Calculated properties

formula, symmetry, case, method, result, observed
CdMnIrO6, P-31c, -, r²SCAN, net magnetic moment 0.00 μB per atom, -
CuRhCl4, Imma, -, r²SCAN, largest atomic moment 0.20 μB; magnetisation 0.05 T; size of the spin polarisation at Fermi level 30 %; lead of parallel spins over the best other order 0.0 meV per magnetic atom, -
SnReF8, P4/mmm, -, r2SCAN+rVV10, formation energy -2.42 eV per atom, -
CaPtAl, Pnma, -, GGA-PBE, formation energy -0.96 eV per atom, -
K8LaMn, C2/m, -, r²SCAN, net magnetic moment 0.00 μB per atom, -
MnSeO4, Cmcm, -, HSE, computed band gap 3.43 eV, -
KGeCl3, P21/m, "gap: G0W0, wavelength: 589, thickness: 500", G0W0@r2SCAN, computed band gap by G0W0 to which the spectrum is moved 6.01 eV, -
Pb2FeF6, Cmce, -, r2SCAN+U, formation energy -2.55 eV per atom, -
UFeNiSi2, P4/nmm, -, r²SCAN, energy above competing phases 5 meV/atom; states at Fermi level 0.65 per eV per atom, -
Sc3BC4, Immm, -, r²SCAN, volume 10.4 Å³ per atom, -
BaUO4, I4_1/a, -, r²SCAN, volume 15.7 Å³ per atom, -
ThTi2H6, R3, -, r²SCAN, density 6.85 g/cm³; energy above competing phases 26 meV/atom; cohesive energy 3.79 eV/atom; states at Fermi level 0.36 per eV per atom, -
CaLu4ON4, I4/mmm, -, r²SCAN, volume 13.4 Å³ per atom, -
K4RhO5, I4, -, HSE, largest atomic moment 1.18 μB; magnetisation 0.00 T; lead of parallel spins over the best other order -2 meV per magnetic atom, -
CuNi3Sn2S8, Imm2, -, r²SCAN, formation energy -0.45 eV per atom, -
Au2IBr, I4_1md, -, r2SCAN+rVV10, volume 30.6 Å³ per atom, -
Zr2RuPtBi2, I-42d, -, r²SCAN, formation energy -0.73 eV per atom, -
WReAl2, P4mm, -, r²SCAN, bulk modulus 220 GPa, -
L12 ScPt3, -, compare: mixture, GGA-PBEsol, volume in PBEsol 15.43 Å³ per atom; formation energy in PBEsol -1.066 eV per atom, "volume 15.50 Å³/atom (diffraction), formation enthalpy -380 kJ/mol"
SrZrN2, R-3m, -, GGA-PBE, density 5.84 g/cm³; cohesive energy 5.90 eV/atom, -
Ag3Sb, Cmcm, -, GGA-PBEsol, volume 19.2 Å³ per atom, Ag3Sb (Pmm2): volume 18.69 Å³/atom (diffraction)
Se, C2/c, -, r2SCAN+D3, formation energy 0.17 eV per atom, "Se (amorphous, vitreous): formation enthalpy 5 kJ/mol (298 K)"
LuRu3B, Pm-3m, -, r²SCAN, net magnetic moment 0.00 μB per atom, -
CeMg2C2, P-3m1, -, r²SCAN, formation energy -0.04 eV per atom, -
Ti4H7, P-43m, -, r²SCAN, density 3.92 g/cm³; energy above competing phases 2 meV/atom; cohesive energy 3.71 eV/atom; states at Fermi level 0.49 per eV per atom, -
PdCuAu, P4/mmm, -, r²SCAN, net magnetic moment 0.00 μB per atom, -
PdSn, Pnma, -, GGA-PBE, volume 20.0 Å³ per atom, volume 18.74 Å³/atom (diffraction)
KNaAl2S4, I-4, -, HSEsol, net magnetic moment 0.00 μB per atom, -
half-Heusler ZrIrAs, F-43m, -, GGA-PBE, formation energy -0.92 eV per atom, -
LiCaNiF6, C2/c, -, r²SCAN, density 3.41 g/cm³; energy above competing phases 10 meV/atom; cohesive energy 4.51 eV/atom, -
LaTeI, Pnma, -, HSE, computed least direct gap 2.29 eV, -
Hf2Pd2Sn, P4/mbm, -, r²SCAN, formation energy -0.67 eV per atom, -